At the vdW-DF2 level, W2MoVSe8 [Pmm2] shows a density of states within about 0.4 eV of the Fermi level of 0.428 states/eV per atom. At the HISS level, KLiPdCl6 [P312] shows a computed smallest direct gap of 3.392 eV. According to DFT (r2SCAN), tungsten on the titanium site (W_Ti) (5-fold site) in Ti4N3 [Cmmm] (1 in 16) has a substitution energy of 3.04 eV. According to HSEsol, the (110) surface of MgScNiCu [F-43m] (4.4 Å film) has a work function of 3.26 eV. At the hybrid DFT (HSE06) level, Sb substituting for Ge in Hf2Ge [I4/mcm] (1 in 8) shows a substitution energy of 0.70 eV. According to GW (G0W0@r²SCAN), quicklime has a computed widest gap near the Fermi level of 5.992 eV and a computed gap between filled and empty levels of 5.992 eV. Measurements on CaO (Fm-3m) find a band gap of 7.0 eV. According to vdW-DF2, a CoCu2Al(11-20) slab [R3m] (7.8 Å film) (remark: doubtful: it includes the strain energy of another functional's geometry) has a surface energy of 1.03 J/m². According to DFT (r2SCAN), tin on the cobalt site (Sn_Co) (6-fold site) in Ti4Co7Ge6 [Im-3m] (1 in 14) has a density of states within about 0.4 eV of the Fermi level of 0.589 states/eV per atom, a spin polarisation near the Fermi level of -0.30 % and a largest spin moment on one atom of 1.332 μB. At the MS0 level, TmIn3 [Pm-3m] shows a volume of 23.8 Å³ per atom. As measured, it has a volume of 22.10 Å³/atom (diffraction). At the DFT (r2SCAN) level, a LiCrGe2O6(010) slab [C2/c] (8.5 Å film) shows a largest spin moment on one atom of 2.541 μB. At the hybrid DFT (HSE06) level, chalcopyrite copper aluminum sulfide shows a computed widest gap near the Fermi level of 3.188 eV and a computed gap between filled and empty levels of 3.188 eV. Experimentally, CuAlS2 (I-42d) has a band gap of 3.49 eV (300 K, optical). According to r²SCAN+D3(BJ)-ATM, a sheet of Sc2O2ClBr [Pmm2] (1 layer) has a mean electron effective mass of 1.17 electron masses. At the WC level, a LuAu3(100) slab [Pmmn] (4.9 Å film) (remark: doubtful: it includes the strain energy of another functional's geometry) shows a surface energy of 1.32 J/m². At the BEEF-vdW level, a FeCo2Pt(100) slab [I-4m2] (7.2 Å film) (remark: doubtful: it includes the strain energy of another functional's geometry) shows a surface energy of 2.28 J/m². At the DFT (PBEsol) level, a Pt5NiGe3(010) slab [Amm2] (17.3 Å film) shows a work function of 5.09 eV. According to r²SCANh, neutral antisite cadmium on the zinc sublattice (Cd_Zn) (site 4 of 5) in CdZn5S2Se4 [P3m1] (36-atom cell) has a computed widest gap near the Fermi level of 2.344 eV and a computed gap between filled and empty levels of 2.344 eV.